Calculations on monoclinic ZnPdMg4 (space group C2/m, #12) (+1% uniaxial strain along [010]) with GGA-PBE yield a calculated band gap of 0.00 eV.

Calculations on a free-standing 2D crystal of In4TeSeS2 (-1% uniaxial strain in its plane, at right angles to a shortest lattice vector) with GLLB-SC yield a hole mass (harmonic mean over directions) of 0.297 m_e.

With HSE, we obtain for monoclinic WTiO5 (space group Pm, #6) a calculated band gap of 2.36 eV.

With r²SCAN, we obtain for hexagonal BiCd3NAs2 (space group P-6m2, #187) (at 6 GPa) a density of states within about 0.2 eV of the Fermi level of 0.156 states/eV per atom.

With GGA-PBEsol, we obtain for orthorhombic TaBiPb2O6 (space group Pmm2, #25) an electron effective mass of 0.52 electron masses.

Calculations on orthorhombic SnRuS4 (space group Cmmm, #65) with GGA-PBEsol yield a lattice constant a of 7.943 Å, a lattice constant b of 8.009 Å, a lattice constant c of 3.762 Å, a density of 4.830 g/cm³ and a mean distance to the nearest neighbour of 2.370 Å.

Calculations on tetragonal AlFeLa2O6 (space group P4/mmm, #123) with GGA-PBE yield a lattice constant a of 3.818 Å, a lattice constant c of 7.712 Å, a density of 6.745 g/cm³ and a mean distance to the nearest neighbour of 2.063 Å.

Experiment gives BN (F-43m) a volume of 5.91 Å³/atom (diffraction). Calculations on hexagonal BN (space group P6_3/mmc, #194) (started as NiAs type) with vdW-DF-C09 yield a volume of 5.4 Å³ per atom.

With GGA-PBEsol, we obtain for orthorhombic Ga2AsCl (space group Pmn2_1, #31) (remark: doubtful) a static dielectric constant of 17.3.

Calculations on trigonal W4Se5Te3 (space group P3m1, #156) with PBE+D3(BJ) yield a lattice constant a of 3.360 Å, a lattice constant c of 26.30 Å, a density of 9.770 g/cm³, a mean distance to the nearest neighbour of 2.588 Å, a shortest distance from Se to its first shell of neighbours of 2.543 Å and a longest distance from Se to its first shell of neighbours of 2.552 Å.

With PBE+D3(BJ), we obtain for Ag2PNS4 (space group Cm) (+1.6% biaxial strain in the (001) plane) a density of states within about 0.2 eV of the Fermi level of 0.370 states/eV per atom, an energy relative to the unstrained cell of 0.414 meV/atom and a mean in-plane stress, positive in tension of 0.263 GPa.

With HSE06@PBE, we obtain for trigonal PbAs2O6 (space group P-31m, #162) a calculated smallest direct gap of 3.832 eV.